We ran PBE on La substituting for Sr in SrIn2P2 (space group P63/mmc) (1 in 6) (remark: doubtful: the moment doesn't fit the electron count, so bands are partly filled on this k-mesh) and found that its net spin magnetization integrated over the cell is 0.778 μB and its maximum spin magnetic moment on a single atom is 0.057 μB.
When fluorite-type PtIn<sub>2</sub> is calculated with PBE, the unit-cell edge length a is 6.468 Å, the theoretical density is 10.43 g/cm³, the mean nearest-neighbour (NN) spacing is 2.801 Å and the shortest interatomic distance d<sub>min</sub> is 2.801 Å. In the lab, it shows a = 6.36 Å (CaF2 type) and a density of 10.94 g/cm³ (damiaoite).
We ran HSE06@PBE on a free-standing 2D crystal of Bi<sub>3</sub>SbSe<sub>2</sub>Te<sub>4</sub> (space group Pm) (2 layers) (remark: doubtful) and found that its ionization energy is 5.03 eV.
When H2CdGeO4 (space group Pm) is calculated with vdW-DF-cx, the computed largest energy gap near the Fermi level is 1.313 eV and the computed highest occupied to lowest unoccupied eigenvalue gap is 1.313 eV.
When a (010) slab of In<sub>4</sub>AlAs<sub>5</sub> (space group Cm) (4.3 Å film) is calculated with PBE, the ionization energy is 5.20 eV.
When cubic perovskite SrNbO<sub>3</sub> (space group Pm-3m) is calculated with r2SCAN, the unit-cell edge length a is 4.037 Å, the theoretical density is 5.767 g/cm³, the mean nearest-neighbour (NN) spacing is 2.186 Å and the average distance between Sr and its 12 nearest neighbours is 2.855 Å. As measured, it has a = 4.023 Å (cubic perovskite).
When LaYO3 (space group P21/m) is calculated with MACE-MPA-0 (machine-learned potential), the heat of formation is -3.61 eV per atom.
When ZrSi<sub>2</sub> (space group Cmcm) is calculated with LDA, the N(E) within ~0.4 eV of E<sub>F</sub> is 0.253 states/eV per atom.
When a (110) slab of InGaN<sub>2</sub> (space group I-42d) (5.1 Å film) is calculated with PBEsol (remark: doubtful: it includes the strain energy of another functional's geometry), the surface energy σ is 1.70 J/m^2.
When TiPdGe (space group P-62m) is calculated with PBE, the cell volume per atom is 15.9 Å^3/atom. Experimentally, it has a volume of 15.52 Å³/atom (293 K, diffraction).
When CdGeI<sub>4</sub> (space group Pm) is calculated with HSE06@PBE, the computed direct gap E<sub>g</sub>,dir is 2.951 eV.
When a (001) slab of ZrGeO<sub>4</sub> (space group I4<sub>1</sub>/a) (5.3 Å film) is calculated with HSE06@PBE, the ionization energy is 8.67 eV.
When HfTi<sub>4</sub>N<sub>5</sub> (space group C2/m) is calculated with r2SCAN, the N(E) within ~0.4 eV of E<sub>F</sub> is 0.401 states/eV per atom.
When a Cd substitutional on Sn (site 2 of 2) in Ni<sub>3</sub>Cu<sub>3</sub>Sn<sub>2</sub> (space group Pm) (12.5% Cd) is calculated with r2SCAN, the unit-cell edge length a is 4.602 Å, the length of lattice vector b is 4.277 Å, the c-axis length is 5.343 Å, the average distance from the impurity site to the 12 nearest atoms is 2.682 Å and the relative change in volume per atom is -0.219 %.
We ran rSCAN on a neutral H interstitial defect in Nb (32-atom cell) (remark: doubtful) and found that its N(E) within ~0.4 eV of E<sub>F</sub> is 1.274 states/eV per atom.
We ran PBE+D3(BJ) on a Bi substitutional on Te in Sn<sub>2</sub>S<sub>2</sub>SeTe (space group P3m1) (under -2% of biaxial strain in the (0001) plane (on the ordered crystal's own axes), 1 in 4) and found that its c-axis length is 12.71 Å, its average distance from the impurity site to the 3 nearest atoms is 2.981 Å and its relative change in volume per atom is 2.693 %.
When the (001) surface of Ag2Se (space group P212121) (3.8 Å film) is calculated with PBE, the ionization energy is 4.53 eV.
We ran PBE on tetragonal PbTiO3 (space group P4mm) (under +0.5% of biaxial strain in the (001) plane) and found that its unit-cell edge length a is 3.861 Å and its c-axis length is 4.723 Å. Experiment gives unstrained PbTiO3 (tetragonal perovskite, P4mm) a = 3.902, c = 4.156 Å (single crystal, 298 K, neutron diffraction).
When a (100) slab of Mg<sub>2</sub>CdHg<sub>2</sub>S<sub>5</sub> (space group I-4m2) (8.2 Å film) is calculated with HSEsol (remark: doubtful: the cells may differ in a second way, such as a distortion that only some of them made, so their differences needn't come from the stated change), the computed direct gap E<sub>g</sub>,dir is 2.398 eV.
When a neutral Ti antisite on the W site (site 2 of 4) in TiW<sub>7</sub> (space group P2/m) (32-atom cell) is calculated with PBE, the avg. 1NN radial relaxation around the defect (+ outward, − inward) is 0.014 Å and the maximum displacement of a host atom from its unrelaxed position is 0.023 Å.
We ran PBE on a thin film exposing the (001) face of ScSe (about 8 Å thick, with In for the outermost Sc) and found that its N(E) within ~0.2 eV of E<sub>F</sub> is 0.812 states/eV per atom.
When RuNi2Si6 (space group Immm) is calculated with PET-OMat-S (machine-learned potential), the lowest ω<sub>opt</sub>(Γ) (< 0 if imaginary) is 109.6 cm⁻¹.
We ran PBEsol on Co substituting for Ru in marcasite-type RuP2 (space group Pnnm) (1 in 8) (remark: doubtful: the moment doesn't fit the electron count, so bands are partly filled on this k-mesh) and found that its computed highest occupied to lowest unoccupied eigenvalue gap is 0.000 eV.
When BiPd (space group P6<sub>3</sub>/mmc) is calculated with PET-MAD-S 1.6 (machine-learned potential), the heat of formation is -0.30 eV per atom.
We ran CHGNet 0.3.0 (machine-learned potential) on a (110) slab of Heusler TiCo<sub>2</sub>Sn (6.4 Å film) and found that its surface energy σ is 0.88 J/m^2.
We ran rev-vdW-DF2 on a free-standing 2D crystal of SnGeSe<sub>2</sub> (space group Pmc2<sub>1</sub>) (1 layer) (remark: doubtful) and found that its conduction band minimum below the vacuum level is 3.85 eV.
When a neutral Mg-site vacancy (site 2 of 3) in Mg<sub>4</sub>HfTiO<sub>8</sub> (space group P222<sub>1</sub>) (28-atom cell) is calculated with r2SCAN, the avg. 1NN radial relaxation around the defect (+ outward, − inward) is 0.157 Å and the maximum displacement of a host atom from its unrelaxed position is 0.246 Å.
When nevskite (BiSe) (space group P-3m1) is calculated with PBE+D3(BJ), the unit-cell edge length a is 4.215 Å and the c-axis length is 22.65 Å. Experimentally, it has a = 5.99 Å (298 K).
We ran mBJ on a N substitutional on O (next to 1 Si and 2 Sn) in Sn<sub>3</sub>SiO<sub>8</sub> (space group Cmmm) (1 in 16) and found that its net spin magnetization integrated over the cell is 1 μB and its maximum spin magnetic moment on a single atom is 0.657 μB.
When a sheet of Ge2Si (space group I4/mmm) (3 layers) is calculated with LDA (remark: doubtful), the N(E) within ~0.2 eV of E<sub>F</sub> is 0.382 states/eV per atom.
We ran PBEsol+D3 on a (11-20) slab of CuPt-ordered Ga<sub>2</sub>PAs (3.9 Å film) and found that its surface energy σ is 0.77 J/m^2.
When a neutral S antisite on the W site in WMoSSe<sub>3</sub> (space group P3m1) (24-atom cell, from the pure elements) is calculated with r2SCAN+D3(BJ), the energy of formation is 4.96 eV.